- mercury titanium telluride HgTi2Te4 (Fd-3m): DFT-r2SCAN largest atom-resolved magnetic moment 0.94 μ_B, μ_0M_s 0.11 T, Fermi-level spin polarization magnitude 95 %, energetic preference for ferromagnetism over the lowest-lying alternative ordering 4 meV per magnetic atom
- La8Fe4Ti4SiAs3N12 (Pm): DFT-r2SCAN (remark: the magnetic order is undecided) largest atom-resolved magnetic moment 2.90 μ_B, μ_0M_s 0.02 T, Fermi-level spin polarization magnitude 44 %, energetic preference for ferromagnetism over the lowest-lying alternative ordering -196.1 meV per magnetic atom
- Ti-Mn-Cu compound Ti8MnCu7 (P4mm): DFT-r2SCAN largest atom-resolved magnetic moment 3.73 μ_B, μ_0M_s 0.00 T, Fermi-level spin polarization magnitude 0.00 %, energetic preference for ferromagnetism over the lowest-lying alternative ordering -9 meV per magnetic atom
- yttrium nickel sulfide Y2Ni2S5 (R3): r2SCAN+rVV10 largest atom-resolved magnetic moment 1.28 μ_B, μ_0M_s 0.00 T, Fermi-level spin polarization magnitude 100 %
- Nb2Cr4C3 (Pmma): DFT-r2SCAN largest atom-resolved magnetic moment 2.83 μ_B, μ_0M_s 0.00 T, Fermi-level spin polarization magnitude 0.00 %
- Mn2FeSbO6 (R3): r2SCAN+U largest atom-resolved magnetic moment 4.17 μ_B, μ_0M_s 0.51 T, energetic preference for ferromagnetism over the lowest-lying alternative ordering -99 meV per magnetic atom [measured: Mn2FeSbO6 (ilmenite-type, Fe/Sb disordered, R-3): saturation moment per atom = 0.435 μB (ceramic, 10 K, SQUID magnetometry)]
- zirconium ruthenium oxide ZrRuO4 (I4_1md): r2SCANh largest atom-resolved magnetic moment 1.14 μ_B, μ_0M_s 0.00 T, energetic preference for ferromagnetism over the lowest-lying alternative ordering -91 meV per magnetic atom
- NiScAlS4 (Cc): r2SCAN+rVV10 largest atom-resolved magnetic moment 1.39 μ_B, μ_0M_s 0.00 T, energetic preference for ferromagnetism over the lowest-lying alternative ordering -20 meV per magnetic atom
- MnGeBO5 (Pnnm): r2SCAN+U largest atom-resolved magnetic moment 3.22 μ_B, μ_0M_s 0.00 T, energetic preference for ferromagnetism over the lowest-lying alternative ordering -68 meV per magnetic atom
- La5P3Te (Cmcm): DFT-HSE06 largest atom-resolved magnetic moment 0.08 μ_B, μ_0M_s 0.03 T
- magnesium manganese vanadium oxide Mg2MnVO4 (I-4m2): r2SCAN+U largest atom-resolved magnetic moment 4.16 μ_B, μ_0M_s 0.00 T, energetic preference for ferromagnetism over the lowest-lying alternative ordering -123 meV per magnetic atom
- MgFe2O4 (Fd-3m): DFT-r2SCAN largest atom-resolved magnetic moment 3.92 μ_B, μ_0M_s 0.00 T, energetic preference for ferromagnetism over the lowest-lying alternative ordering -26 meV per magnetic atom [measured: ordered moment = 2.48 μB (spinel, for Fe, Fe3+ on octahedral B site, 14 mol% Mg on A sites, neutron diffraction), saturation magnetisation = 0.138 T (magnesioferrite)]
- Ba2MoN2 (P4/nmm): DFT-r2SCAN largest atom-resolved magnetic moment 0.38 μ_B, μ_0M_s 0.00 T, Fermi-level spin polarization magnitude 0.00 %, energetic preference for ferromagnetism over the lowest-lying alternative ordering -5 meV per magnetic atom
- MnOCl (P2_1/m): r2SCAN+rVV10 largest atom-resolved magnetic moment 3.25 μ_B, μ_0M_s 0.00 T
- manganese tin sulfide MnSnS2 (Pmn2_1): r2SCAN+rVV10 largest atom-resolved magnetic moment 4.09 μ_B, μ_0M_s 0.00 T, energetic preference for ferromagnetism over the lowest-lying alternative ordering -183 meV per magnetic atom
- CsMn2SbBr2 (Cm): DFT-r2SCAN (remark: the magnetic order is undecided) largest atom-resolved magnetic moment 4.35 μ_B, μ_0M_s 0.19 T, Fermi-level spin polarization magnitude 17 %, energetic preference for ferromagnetism over the lowest-lying alternative ordering -127 meV per magnetic atom
- Li3Co4Ni3Ga8 (Cmmm): DFT-r2SCAN (remark: the magnetic order is undecided) largest atom-resolved magnetic moment 1.70 μ_B, μ_0M_s 0.00 T, Fermi-level spin polarization magnitude 0.00 %, energetic preference for ferromagnetism over the lowest-lying alternative ordering -1 meV per magnetic atom
- LaTcO2N (Pnma): DFT-HSE06 largest atom-resolved magnetic moment 1.48 μ_B, μ_0M_s 0.00 T
- Fe2MoO6 (P21/c): r2SCAN+U largest atom-resolved magnetic moment 3.86 μ_B, μ_0M_s 0.00 T, energetic preference for ferromagnetism over the lowest-lying alternative ordering -190 meV per magnetic atom
- iron chromium telluride FeCrTe5 (Pnnm): r2SCAN+rVV10 largest atom-resolved magnetic moment 3.05 μ_B, μ_0M_s 0.00 T, energetic preference for ferromagnetism over the lowest-lying alternative ordering -64 meV per magnetic atom
- HfTcO4 (P2/c): DFT-r2SCAN largest atom-resolved magnetic moment 1.70 μ_B, μ_0M_s 0.00 T, energetic preference for ferromagnetism over the lowest-lying alternative ordering -31 meV per magnetic atom
- Ba2SrIrO6 (C2/m): DFT-r2SCAN largest atom-resolved magnetic moment 1.19 μ_B, μ_0M_s 0.00 T, energetic preference for ferromagnetism over the lowest-lying alternative ordering -39 meV per magnetic atom
- lutetium molybdenum germanide LuMoGe (P4/nmm): DFT-r2SCAN largest atom-resolved magnetic moment 0.08 μ_B, μ_0M_s 0.05 T, Fermi-level spin polarization magnitude 37 %, energetic preference for ferromagnetism over the lowest-lying alternative ordering 5 meV per magnetic atom
- Zr2CrAg (I4/mmm): DFT-r2SCAN largest atom-resolved magnetic moment 2.70 μ_B, μ_0M_s 0.00 T, Fermi-level spin polarization magnitude 0.00 %, energetic preference for ferromagnetism over the lowest-lying alternative ordering -350 meV per magnetic atom
- CaCoTeO5 (C2/c): r2SCAN+U largest atom-resolved magnetic moment 2.47 μ_B, μ_0M_s 0.00 T, energetic preference for ferromagnetism over the lowest-lying alternative ordering -8 meV per magnetic atom
- CoAgAs (P4/nmm): r2SCAN+rVV10 largest atom-resolved magnetic moment 0.71 μ_B, μ_0M_s 0.18 T, Fermi-level spin polarization magnitude 58 %, energetic preference for ferromagnetism over the lowest-lying alternative ordering 13 meV per magnetic atom
- V2Ni (I4/mmm): DFT-r2SCAN largest atom-resolved magnetic moment 0.97 μ_B, μ_0M_s 0.00 T, Fermi-level spin polarization magnitude 0.00 %, energetic preference for ferromagnetism over the lowest-lying alternative ordering -21.9 meV per magnetic atom
- Ba3CS (P4/nmm): DFT-r2SCAN (remark: the magnetic order is undecided) largest atom-resolved magnetic moment 0.14 μ_B, μ_0M_s 0.00 T, Fermi-level spin polarization magnitude 2 %
- lithium manganese iron oxide LiMnFeO3 (Cm): r2SCAN+U largest atom-resolved magnetic moment 3.86 μ_B, μ_0M_s 0.00 T, energetic preference for ferromagnetism over the lowest-lying alternative ordering -246.7 meV per magnetic atom
- Ti-W-In compound Ti5W3In2 (P6_3/mmc): DFT-r2SCAN largest atom-resolved magnetic moment 0.97 μ_B, μ_0M_s 0.00 T, Fermi-level spin polarization magnitude 0.00 %, energetic preference for ferromagnetism over the lowest-lying alternative ordering -9 meV per magnetic atom
- iron scandium oxide FeSc3O6 (Pna2_1): r2SCAN+U largest atom-resolved magnetic moment 3.76 μ_B, μ_0M_s 0.00 T, energetic preference for ferromagnetism over the lowest-lying alternative ordering -132 meV per magnetic atom
- yttrium rhodium oxide Y6RhO12 (R-3): DFT-r2SCAN largest atom-resolved magnetic moment 1.31 μ_B, μ_0M_s 0.00 T, energetic preference for ferromagnetism over the lowest-lying alternative ordering -1 meV per magnetic atom